Simulation summary

CaGa2Sb2O7 in R32, no. 155 by RPA@r²SCAN -> formation energy -2.02 eV per atom
In5N2PSb2 in Cm, no. 8 by r²SCAN -> volume 23.9 Å³ per atom
NbNi2Zn3 in P4/mmm by HSE12s -> volume 13.2 Å³ per atom
Ra2AuInO4 in P4/mmm, no. 123, (110)-plane biaxial strain: +0.75% by r²SCAN (remark: without LO-TO splitting) -> highest zone-center phonon 618 cm⁻¹
Pd2AuCu2 in C2/m, no. 12 by GGA-PBEsol -> bulk modulus 183 GPa
wurtzite BeO in P63mc, no. 186, (11-20)-plane biaxial strain: +1.5% by HSE06+BSE -> binding energy of the lowest direct exciton 0.641 eV, energy of the lowest bright exciton 8.568 eV, refractive index at 589 nm with excitons 1.796; vs lab value: unstrained BeO (hexagonal, P63mc): refractive index = 1.719 (293 K); unstrained BeO (wurtzite, P63mc): exciton binding energy = 175 meV
V in Fd-3m, no. 227 by GGA-PBEsol (remark: doubtful) -> electron-phonon coupling constant λ 0.855, electrons' mean free path at 300 K 1.424 nm; vs lab value: V (Im-3m): electron–phonon coupling constant = 0.82 (inversion of superconducting tunnelling spectra)
V4InC2Sb in P-6m2, no. 187 by HSE06 -> theoretical band gap 0.00 eV
SnZnSe2 in P63mc, no. 186 by HISS+SOC -> theoretical band gap 0.80 eV
KAgTe in P63/mmc, no. 194 by GGA-PBEsol -> formation energy -0.61 eV per atom
Al3B3As4Sb2 in P3m1, no. 156 by r²SCAN+SOC -> formation energy 0.03 eV per atom
MgTi2Au3 in P4/mmm by HSE06 -> theoretical band gap 0.00 eV
ordered AuBr1.5Cl0.5 in Pm, no. 6, under 2 GPa by r²SCAN+D3(BJ) -> lattice constant a 6.688 Å, lattice constant b 3.676 Å, lattice constant c 7.121 Å, density 7.289 g/cm³, mean distance to the nearest neighbour 2.516 Å, shortest distance from Br to its first shell of neighbours 2.543 Å
ordered LiCl0.5Br0.5 in R-3m, no. 166 by GGA-PBEsol -> lowest optical phonon at the zone centre (negative if imaginary) 92.52 cm⁻¹, mean electronic relative permittivity 3.337, long-wavelength refractive index (mean over directions) 1.827, birefringence (extraordinary less ordinary index) -0.010
MgPt3Ag2 in P-3m1 by GGA-PBEsol -> lowest optical phonon at the zone centre (negative if imaginary) 65.53 cm⁻¹
VMnAl in I4mm, no. 107 by WC -> density of states within about 0.2 eV of the Fermi level 0.945 states/eV per atom, mean Fermi velocity 2.243 10⁵ m/s